We ran LDA (VWN) on AgLaYAl (F-43m) (on the lattice of MgLaYAl) and found that its density of states within about 0.2 eV of the Fermi energy is 1.079 states/eV per atom and its Fermi-surface average of v_F is 2.015 10⁵ m/s.
We ran HISS+SOC on tetragonal Mg-Ag-Zn compound MgAg2Zn (P4/mmm, tetragonal) (remark: doubtful) and found that its Fermi-surface average of v_F is 14.91 10⁵ m/s.
When orthorhombic BCFe2Y2 (Imma, orthorhombic) is calculated with hybrid DFT (HSE06), the density of states within about 0.4 eV of the Fermi energy is 0.413 states/eV per atom and the formation energy referenced to the P4/nmm phases of YFeB and YFeC is 93.40 meV/atom.
We ran optB88-vdW on trigonal GeS2 (P3_121, trigonal) ((0001) plane strained biaxially by -0.75%) (remark: without LO-TO splitting) and found that its highest optical phonon frequency at Γ is 374 cm⁻¹.
We ran DFT (r2SCAN) on orthorhombic lead tin telluride (Pb4SnTe5) (Immm, orthorhombic) and found that its E_form is -0.5 eV per atom.
When hexagonal La-Sc-Ga compound LaScGa4 (P6/mmm, hexagonal) is calculated with DFT (PBEsol), the density of states within about 0.2 eV of the Fermi energy is 0.545 states/eV per atom, the orientationally averaged unscreened plasma frequency is 4.023 eV, the basal-plane Drude plasma energy ħω_p is 4.183 eV, the ω_p ∥ c is 3.682 eV, the ⟨ρλ⟩ (orientational average) is 15.51 10⁻¹⁶ Ω m² and the resistivity–mean free path product in the basal plane is 15.13 10⁻¹⁶ Ω m².
When rhombohedral Sr-Pt-Al compound SrPt2Al (R-3m, rhombohedral) is calculated with DFT (PBEsol), the average volume per atom is 21 Å³/atom.
We ran hybrid DFT (HSE06) on NbRu5Al4 (P4/mmm) and found that its lowest optical phonon frequency at Γ (imaginary shown as negative) is 75.93 cm⁻¹.
We ran hybrid DFT (HSE06) on tetragonal silver copper indium telluride (AgCuIn2Te4) (I-4, tetragonal) (under an applied pressure of 4 GPa) (remark: without LO-TO splitting) and found that its highest optical phonon frequency at Γ is 194 cm⁻¹.
We ran BEEF-vdW on monoclinic Ca2O7P2 (C2/m, monoclinic) (remark: without LO-TO splitting) and found that its highest optical phonon frequency at Γ is 1051 cm⁻¹.
When tetragonal Hf-Ti-Li compound HfTiLi2 (P4mm, tetragonal) is calculated with DFT (r2SCAN), the E_form is 0.1 eV per atom.
When TiMoPd (P4/nmm) is calculated with hybrid DFT (HSE06), the bulk modulus B is 190 GPa.
We ran DFT (PBEsol) on orthorhombic Ta-Ir compound TaIr (Pnma, orthorhombic) and found that its average volume per atom is 16 Å³/atom. Experimentally, TaIr (Pmma) has a volume of 15.47 Å³/atom (diffraction).
When cubic barium gold phosphide (Ba2AuP) (Fm-3m, cubic) is calculated with DFT-LDA, the m_h* (harmonic average over directions) is 0.193 mₑ, the Hill shear modulus is 26.58 GPa, the aggregate Young's modulus Y (VRH) is 67.46 GPa, the elastic stiffness constant C11 is 89.15 GPa and the elastic stiffness constant C12 is 28.46 GPa.
We ran LDA (VWN) on orthorhombic Ir-Pt compound Ir2Pt (Immm, orthorhombic) (lattice fixed to that of Ir2Ni) and found that its theoretical E_gap is 0.0 eV.
We ran HSEsol on tetragonal silver copper gallium selenide (AgCuGa2Se4) (I-42m, tetragonal) and found that its theoretical minimum vertical band gap is 0.714 eV.
We ran hybrid DFT (HSE06) on monoclinic V-Al compound V2Al3 (C2/m, monoclinic) (remark: without LO-TO splitting) and found that its highest optical phonon frequency at Γ is 380 cm⁻¹.
When Nb4Au (C2/m) is calculated with DFT (PBEsol) (remark: without LO-TO splitting), the highest optical phonon frequency at Γ is 216 cm⁻¹.
We ran r2SCAN+SOC on monoclinic Mg-Hf-Zr-In compound Mg6Hf2ZrIn3 (C2/m, monoclinic) (remark: doubtful: it includes the strain energy of another functional's geometry) and found that its formation energy referenced to the P4/mmm phases of Mg2HfIn and Mg2ZrIn is 0.027 meV/atom.
We ran DFT (PBEsol) on cubic calcium tin fluoride (CaSnF6) (Fm-3m, cubic) (remark: without LO-TO splitting) and found that its highest optical phonon frequency at Γ is 612 cm⁻¹.
When rhombohedral yttrium indium sulfide (Y2In2S) (R-3m, rhombohedral) is calculated with SevenNet-l3i5 (machine-learned potential), the elastic stiffness constant C11 is 66.47 GPa, the elastic stiffness constant C12 is 24.54 GPa, the elastic stiffness constant C13 is 50.20 GPa, the elastic stiffness constant C33 is 127.8 GPa and the elastic stiffness constant C44 is -3.23 GPa.
We ran PET-OMat-S (machine-learned potential) on Cd2HgS2Te (Imm2) (+3% biaxial strain in the (010) plane) and found that its lowest optical phonon frequency at Γ (imaginary shown as negative) is 27.59 cm⁻¹.
We ran hybrid DFT (HSE06) on trigonal cobalt zinc germanide (Co2Zn2Ge) (P-3m1, trigonal) (-0.8% uniaxial deformation along [11-20]) and found that its theoretical E_gap is 0.0 eV.
When hexagonal strontium telluride (SrTe) (P6_3/mmc, hexagonal) is calculated with GW (G₀W₀@r2SCAN), the theoretical minimum vertical band gap is 3.533 eV. When SrTe (Fm-3m) is measured, the smallest direct gap is 3.6 eV (optical spectroscopy).